Simulation summary

gamma-Ni2SiO4, (111) biaxial strain, ε = +3% by vdW-DF → volume 10.2 Å³/atom; vs measured: unstrained Ni2SiO4 (Fd-3m): volume 9.30 Å³/atom (296 K, diffraction)
Cd4Zn3S5Te2 (R3m, rhombohedral), at 4.5 GPa by DFT-PBEsol → volume 23.0 Å³/atom
FeRu3Ga12 (Amm2) by r2SCAN+rVV10 → volume 16.9 Å³/atom
W4Mo3 (R3m) by EAM (force field) → volume 15.9 Å³/atom
LuIn3C6N12 (R3) by r2SCAN+SOC → volume 14.4 Å³/atom
YSc2Ni3 (P4/mmm) by r2SCAN+rVV10 → volume 16.5 Å³/atom
Ba3Ga4O9 (R-3m, rhombohedral) by MACE-MPA-0 (machine-learned potential) → volume 13.3 Å³/atom
ordered Ti0.5Zr0.5Zn (P4/mmm, tetragonal) by DFT (r2SCAN) → volume 16.7 Å³/atom